GeClF3 [Cmc21], at 3 GPa by MS0 (remark: doubtful) => harmonic average of the effective mass of holes over crystal directions 2.947 mₑ
PbFI, free-standing 2D crystal by r2SCAN meta-GGA => calculated lowest direct band-gap energy E_dir 3.137 eV
tetragonal WSi8 [I4/mmm, #139] by HSEsol => calculated band gap 0.00 eV
PtPd2Au [P4/mmm], +1% biaxial strain in the (001) plane by r²SCAN+SOC => cell volume per atom 15.6 A^3/atom
trigonal TaSnSe4 [P-3m1, #164] by r²SCAN+D3(BJ) => ΔEf -0.63 eV per atom
orthorhombic MnSn4 [Fmmm, #69] by PBEsol+SOC => net magnetic moment μ 0.00 Bohr magnetons per atom
Bi2Te3-type In2Te3, ε_[11-20] = +2.25%, uniaxial by OFR2 => near-Fermi-level density of states (DOS, window half-width ≈ 0.2 eV) 0.260 states/eV per atom
tetragonal Zr3Cr2C2N3 [I4mm, #107] by r2SCAN meta-GGA => ΔEf -1.09 eV per atom
rhombohedral Pb4CdS2Se3 [R-3m, #166], at the lattice parameters of Pb4MgS2Se3 by DFT (PBEsol) (remark: doubtful: the gap is so narrow that the bands may be inverted) => electron effective mass m* 0.12 mₑ
orthorhombic CaLaAlSn [Amm2, #38] by HSE06 hybrid DFT => near-Fermi-level density of states (DOS, window half-width ≈ 0.2 eV) 0.406 states/eV per atom, Fermi-surface average of vF 3.928 10⁵ m/s, G_VRH 31.12 GPa, Hill Young's modulus EH 77.02 GPa, ν (Hill average) 0.238, vL (polycrystal) 4.502 km/s
orthorhombic ordered Mg1.5Zn0.5Au [Cmmm, #65] by SevenNet-l3i5 (machine-learned potential) => cell volume per atom 18.1 A^3/atom
orthorhombic ordered Ga0.2Al0.8As0.8Sb0.2 [Imm2, #44] by DFT (PBEsol) => cell volume per atom 24.0 A^3/atom
orthorhombic TiNAt [Pmmn, #59] by PET-MAD-S 1.6+D3(BJ) (machine-learned potential) => ΔEf -1.35 eV per atom
tetragonal Mg2Zr2PdPtIn2 [P-4m2, #115] by r2SCAN meta-GGA => crystallographic density Dx 8.235 g/cm^3, average nearest-neighbor distance 2.911 Å, unit-cell edge length a 4.783 Å, c 6.718 Å, average distance from the Pt site to its 8 nearest neighbors 2.917 Å
monoclinic ordered Mg0.5Hg0.5Te [C2/c, #15] by MACE-MPA-0+D3(BJ) (machine-learned potential) (remark: without LO-TO splitting) => highest phonon wavenumber at q = 0 (without LO–TO splitting) 238 cm^-1
tetragonal Nb2MoRu [P4/mmm, #123] by HSE06 hybrid DFT (remark: doubtful) => Fermi-surface average of vF 5.791 10⁵ m/s
cubic Ta2CrRu [Fm-3m, #225] by TM => cell volume per atom 15.1 A^3/atom
cubic CrCo [Pm-3m, #221], at the lattice parameters of CrAl by MACE-MPA-0 (machine-learned potential) => bulk modulus B0 88 GPa
trigonal ordered Ti1.5Zr0.5BiP [P3m1, #156], P3m1-ordered, unlike-pair fraction 27% by r2SCAN meta-GGA => near-Fermi-level density of states (DOS, window half-width ≈ 0.4 eV) 0.478 states/eV per atom
orthorhombic TiBrI2 [Ama2, #40] by DFT-LDA (remark: doubtful: the k-mesh, or the interpolation on it, may be too coarse) => net magnetic moment μ 0.12 Bohr magnetons per atom
tetragonal Rb2VBr5 [I4mm, #107] by rSCAN => net magnetic moment μ 0.25 Bohr magnetons per atom
rhombohedral LiCuPb2Cl6 [R3, #146] by DFT (PBEsol) (remark: doubtful) => harmonic average of the effective mass of holes over crystal directions 4.239 mₑ
MnAlSi [Pnma] by DFT (PBEsol) (remark: doubtful) => electron effective mass m* 1.25 mₑ
rhombohedral LaHI2 [R3m, #160] by LDA+U => calculated lowest direct band-gap energy E_dir 2.697 eV
Sn3PtS7Te [R3m], +2% uniaxial strain along [0001] by r2SCAN meta-GGA (remark: doubtful) => electron effective mass m* 0.54 mₑ
orthorhombic Mo2ReSnS8 [Pmm2, #25], Pmm2-ordered, unlike-pair fraction 57% by HSE06+D3(BJ) => calculated band gap 0.00 eV
rock-salt GaTe [Fm-3m], -0.5% uniaxial strain along [110] by r2SCAN meta-GGA => cell volume per atom 25.1 A^3/atom [experiment: unstrained GaTe (C2/m): volume = 29.94 Å³/atom (diffraction)]
tetragonal Mn2FeGa3 [P4/mmm, #123], at the lattice parameters of Mn2FeAl3 by DFT (PBEsol) => average nearest-neighbor distance 2.494 Å, average distance from the Ga site to its 14 nearest neighbors 2.678 Å
monoclinic PtZrSe3Te [Pm, #6], ε_[001] = -1.5%, uniaxial by DFT-LDA => near-Fermi-level density of states (DOS, window half-width ≈ 0.2 eV) 0.192 states/eV per atom
tetragonal ordered Ba0.75Ca0.25TaIr [I4mm, #107], ε_[100] = +0.8%, uniaxial by DFT (PBEsol) => cell volume per atom 25.6 A^3/atom
rhombohedral CdPb3Se2Te2 [R3m, #160] by SCAN => ΔEf -0.48 eV per atom
rhombohedral SnHgS2 [R-3m, #166], at 1.5 GPa by r2SCAN meta-GGA => cell volume per atom 22.1 A^3/atom